First-principles data

Ga2SSe (P63mc, hexagonal) (ε_biax = -0.75% in the (0001) plane) was studied in r2SCAN, where its harmonic average of the effective mass of holes over crystal directions equals 0.374 m₀. Within PBEsol+D3, CLi4OSe6 (P31m, trigonal) (in the unit cell of Li4CS6O) is found to have a calculated VBM–CBM gap of 0.00 eV. Within PBEsol, AsIn4N2P (Pm, monoclinic) is found to have an a-axis length of 6.475 angstrom, a length of lattice vector b of 3.827 angstrom, a c lattice constant of 6.678 angstrom, a mass per unit volume of 5.952 g/cm³, a mean NN distance of 2.277 angstrom and an angle between the a and c axes of the conventional cell of 90.10 deg. MnW3 (Pm-3n, cubic) was studied in MACE-MPA-0 (machine-learned potential), where its Voigt–Reuss–Hill shear modulus equals 79.03 GPa, its aggregate Young's modulus Y (VRH) equals 195.7 GPa, its elastic stiffness constant C11 equals 277.1 GPa, its elastic stiffness constant C12 equals 48.45 GPa, its elastic stiffness constant C44 equals 61.48 GPa and its Voigt-Reuss-Hill Poisson ratio ν_VRH equals 0.238. AsFeGaMn (P21, monoclinic) (+2.25% (010) biaxial strain, out-of-plane dimension fixed) was studied in PBEsol, where its electronic density of states near the Fermi level (within about 0.2 eV) equals 0.681 states/eV per atom, its degree of spin polarisation around E_F equals -56.64 %, its largest atomic spin magnetic moment equals 2.059 μB, its strain-induced change in total energy equals 13.77 meV/atom and its average in-plane stress (tensile positive) equals 7.343 GPa. ZrCoBi (F-43m) was studied in PBEsol, where its formation enthalpy equals -0.50 eV atom⁻¹. A 2D sheet of lead monoxide (uniaxial ΔL/L_0 = -3% along the in-plane direction orthogonal to a shortest lattice vector) was studied in rSCAN, where its conduction band minimum below the vacuum level equals 1.91 eV. Al2InN3 (P3m1, trigonal) (-4.5% (0001) biaxial strain, out-of-plane dimension fixed) was studied in PBE0@PBE, where its calculated smallest valence-to-conduction band gap at the same k-point equals 2.951 eV. C5Hf4W (R-3m, rhombohedral) (+2.4% strain along [0001], no Poisson relaxation) was studied in r2SCAN, where its electronic density of states near the Fermi level (within about 0.2 eV) equals 0.168 states/eV per atom. BaO6PbTi2 (P4/mmm, tetragonal) was studied in LDA (remark: doubtful: it includes the strain energy of another functional's geometry), where its formation enthalpy equals -3.04 eV atom⁻¹. cubic Laves phase LaMg2 was studied in r2SCAN, where its electronic density of states near the Fermi level (within about 0.4 eV) equals 0.886 states/eV per atom and its energy per atom referenced to the Cmcm structure equals -121.1 meV/atom. Within LDA, rock-salt vanadium monocarbide (ε_biax = -0.8% in the (001) plane) is found to have an electronic density of states near the Fermi level (within about 0.2 eV) of 0.542 states/eV per atom and a Fermi velocity averaged over the Fermi surface of 4.793 10⁵ m/s. Within PBE, O4PbSi (I-4, tetragonal) is found to have an average electron effective mass of 0.78 m₀. Within r2SCAN+D4, zinc-blende GaN (F-43m) is found to have a Voigt–Reuss–Hill shear modulus of 116.5 GPa, an aggregate Young's modulus Y (VRH) of 293.6 GPa, an elastic stiffness constant C11 of 292.8 GPa, an elastic stiffness constant C12 of 159.2 GPa and an elastic stiffness constant C44 of 169.0 GPa. In experiments on GaN (F-43m), the C11 is 285 GPa (4.7 K, picosecond acoustics). In experiments on GaN (F-43m), the Young's modulus is 293 GPa (film, Berkovich nanoindentation), the C12 is 149 GPa (film, 515 nm, 295 K, surface Brillouin scattering) and the C44 is 157.7 GPa (film, 515 nm, 295 K, surface Brillouin scattering). In experiments on GaN (P63mc), the shear modulus is 118 GPa. O5TiW (Pm, monoclinic) (ε_biax = -2% in the (001) plane) was studied in r2SCAN, where its longest Ti bond length in the first coordination shell equals 2.228 angstrom and its strain along the (001) plane normal equals 1.710 %. Within PBE+D3, cuprite-type silver(I) oxide (Pn-3m, cubic) (remark: doubtful) is found to have an elastic stiffness constant C11 of 69.13 GPa, an elastic stiffness constant C12 of 70.19 GPa and an elastic stiffness constant C44 of 2.35 GPa.